Simulation summary

crystal, space group, case, theory, remark, result, measured
monoclinic C₂H₁₂B₂N₂, "P2₁/c, #14", -, PET-OMAD-S+D3(BJ) (machine-learned potential), -, volume per atom 6.9 A^3/atom, "volume = 7.55 Å³/atom (100 K, diffraction)"
trigonal In₆P₃AsSb₂, "P3m1, #156", +2% uniaxial deformation along [0001], r²SCAN, -, volume per atom 29.6 A^3/atom, -
NbRuCoAl, Pmmm, -, PET-OMat-S (machine-learned potential), -, lowest ω_opt(Γ) (< 0 if imaginary) 145.6 cm-1, -
rhombohedral Sr₂PtNiO₆, "R3̄, #148", -, HSE06, -, calculated lowest direct band-gap energy E_dir 0.836 eV, -
Fe2PtCo2Ni2, C2/m, -, PBEsol+DMFT, -, largest persistent d-electron local moment in the paramagnet 2.274 Bohr magnetons; instantaneous d-shell moment (maximum over sites) 2.616 Bohr magnetons, -
hexagonal Zr₆SiP₂, "P6̄2m, #189", -, PBEsol, -, ΔEf -1.03 eV atom⁻¹, -
cubic TiCu₅, "F4̄3m, #216", +1.5% uniaxial deformation along [110], r²SCAN, -, ρ 8.050 g/cm^3; average nearest-neighbour interatomic distance 2.492 Å; shortest Ti–neighbor distance in the first coordination shell 2.765 Å; maximum first-shell bond length around titanium 2.925 Å; average transverse strain -0.436 %, -
tetragonal LiPtPd₂, "P4/mmm, #123", keeping the MgPtPd₂ lattice, r²SCAN, -, calculated bandgap 0.00 eV, -
2H-niobium diselenide, "P6₃/mmc, #194", +1.5% uniaxial deformation along [11̄00], r2SCAN+SOC, -, electronic density of states near the Fermi level (within about 0.2 eV) 0.926 states/eV per atom, -
tetragonal LuInSn₂, "P4/nmm, #129", -, HISS+SOC, -, electronic density of states near the Fermi level (within about 0.2 eV) 0.348 states/eV per atom, -
orthorhombic Pd₃Ag, "Cmmm, #65", -, CHGNet 0.3.0 (machine-learned potential), -, bulk modulus 134 GPa, -
orthorhombic ZrNbVN₃, "Imm2, #44", -2.4% (001) biaxial strain, MACE-MPA-0 (machine-learned potential), -, volume per atom 10.6 A^3/atom, -
trigonal Nb₄MoSi₃C₈, "P3m1, #156", -0.8% (0001) biaxial strain, r²SCAN, -, electronic density of states near the Fermi level (within about 0.4 eV) 0.436 states/eV per atom; strain energy per atom 2.057 meV/atom; mean in-plane normal stress in the tension-positive convention -3.106 GPa, -
L12 PtNi₃, -, +1.5% uniaxial deformation along [110], MEAM (force field), -, volume per atom 12.0 A^3/atom, -
cubic CaCd, "Fd3̄m, #227", -, WC, -, electronic density of states near the Fermi level (within about 0.2 eV) 0.189 states/eV per atom; mean Fermi velocity ⟨vF⟩ 5.050 10⁵ m/s, -
tetragonal K₄Zn₄As₂BiSb, "I4mm, #107", -, PBEsol, -, ΔEf -0.34 eV atom⁻¹, -
trigonal HfTaSnTe₆, "P3m1, #156", -1.5% uniaxial deformation along [11̄00], rev-vdW-DF2, -, volume per atom 29.5 A^3/atom, -
rhombohedral In₂CO, "R3̄m, #166", -0.8% (0001) biaxial strain, vdW-DF2, -, electronic density of states near the Fermi level (within about 0.2 eV) 0.150 states/eV per atom, -
triclinic C₁₀H₁₂N₂O₄, "P1̄, #2", -, rVV10, -, calculated lowest direct band-gap energy E_dir 4.037 eV, -
rhombohedral ordered Sn₀.₆Ge₀.₁Si₀.₃, "R3m, #160", +3% (0001) biaxial strain, PBEsol, -, volume per atom 30.0 A^3/atom, -
triclinic C₆H₂₃N₃NiO₇Te, "P1̄, #2", -, PBEsol+SOC, -, total magnetic moment per atom 0.05 Bohr magnetons per atom, -
monoclinic Sn₆S₅, "C2/m, #12", -1.6% uniaxial deformation along [001], CHGNet 0.3.0 (machine-learned potential), doubtful: it relaxed to a cell whose proportions differ from the given one's by over 8%, strain energy per atom 0.053 meV/atom; stress along the uniaxial loading direction (positive for tension) -0.057 GPa, -
RhCo3P, Pm-3m, -, SCAN+rVV10, -, volume per atom 13.3 A^3/atom, -
triclinic C₂₀H₂₈Se₄, "P1̄, #2", -, r2SCAN+D3(BJ), -, volume per atom 9.8 A^3/atom, -